Simulation summary

## CaGeO₃ garnet, (001) facet
DFT-r2SCAN results
remark: may be polar
surface formation energy: 1.37 J/m^2

## monoclinic ZnTiN₂ (P2₁)
r2SCAN+rVV10 results
formation enthalpy: -1.07 eV atom⁻¹

## rhombohedral Rh₄Pd₃ (R3̄m)
DFT-PBEsol results
mean atomic volume: 13.9 Å³ per atom

## monoclinic AlAsO₄ (P2₁/c)
DD-RSH-CAM with spin-orbit coupling results
calculated bandgap difference (lowest direct − fundamental, DD-RSH-CAM): 0.26 eV

## tetragonal GeSi₃ (P4̄m2)
DFT-r2SCAN results
magnetization M: 0.00 μB/atom

## CsKAgNbS4 (C2/c), gap: HSE06, wavelength: 589, thickness: 500
r2SCAN with independent particles and HSE06's gap results
spread of the absorption onset energy E_onset between polarisations: 0.34 eV
linear absorption coefficient at a wavelength of 589 nm: 0.00 per μm
theoretical maximum solar cell efficiency for a film 500 nm thick: 2.6 %
independent-particle electronic dielectric constant: 4.67
reciprocal dispersive power: 11.0

## monoclinic ZnGeO₃ (C2/c), (100) facet
DFT-r2SCAN results
surface formation energy: 1.18 J/m^2

## monoclinic Al₄AsP₃ (P2/m)
DFT-r2SCAN results
magnetization M: 0.00 μB/atom

## orthorhombic SrSmGaO₄ (Pna2₁)
r2SCAN, over all directions results
average electron effective mass: 0.46 mₑ

## monoclinic TiO
DFT-r2SCAN results
mean atomic volume: 10.7 Å³ per atom
expt.: volume = 10.80 Å³/atom (diffraction)

## SrY4Si3O13 (P1), (01-1) surface
DFT-r2SCAN results
surface formation energy: 1.32 J/m^2

## monoclinic Zn(N₃)₂ (P2₁/c)
DFT-HSE06 results
calculated minimum direct band gap: 5.29 eV

## tetragonal TaPt (P4/nmm)
DFT-r2SCAN results
shear modulus: 95 GPa
Young's modulus: 254 GPa

## CaLaAlO4 (Pnma)
DFT-HSE06 results
calculated minimum direct band gap: 5.40 eV
D_calc: 4.27 g cm⁻³
energy relative to competing phases: 4 meV per atom

## Y3Pd4 (R-3)
DFT-r2SCAN results
formation enthalpy: -0.93 eV atom⁻¹
expt.: formation enthalpy = -649.6 kJ/mol (powder, direct synthesis calorimetry at 1473 K)

## orthorhombic Mg₃MoN₄ (Pmn2₁)
r2SCANh results
calculated minimum direct band gap: 4.29 eV
calculated fundamental gap including spin–orbit effects: 4.20 eV
D_calc: 3.68 g cm⁻³
energy relative to competing phases: -74 meV per atom

## monoclinic AgBiNiTeO₆ (Pc)
r2SCANh results
mean atomic volume: 12.1 Å³ per atom

## hexagonal ScNbN₂ (P6₃/mmc)
DFT-r2SCAN results
D_calc: 6.38 g cm⁻³
energy relative to competing phases: -107 meV per atom
E_coh: 6.88 eV atom⁻¹

## MgZn2O3 (Cmc21)
DFT-HSE06 results
calculated minimum direct band gap: 3.41 eV
D_calc: 4.73 g cm⁻³
energy relative to competing phases: 25 meV per atom
expt.: MgZn2O3 (alloy, P63mc): band gap = 3.99 eV (film, optical transmission)

## monoclinic LuWN₃ (C2/c)
DFT-HSE06 results
calculated minimum direct band gap: 3.30 eV
calculated fundamental gap including spin–orbit effects: 3.12 eV

## IrBe4Al (F-43m), (110) surface
DFT-r2SCAN results
surface formation energy: 2.72 J/m^2

## tetragonal Y₅GaTe₄ (I4/m)
r2SCAN+rVV10 results
mean atomic volume: 28.5 Å³ per atom

## YBiO4 (I41/a)
HSE06+D3 results
formation enthalpy: -2.12 eV atom⁻¹

## tetragonal AgCuZnSiS₄ (I4̄), (211) facet
DFT-r2SCAN results
surface formation energy: 0.52 J/m^2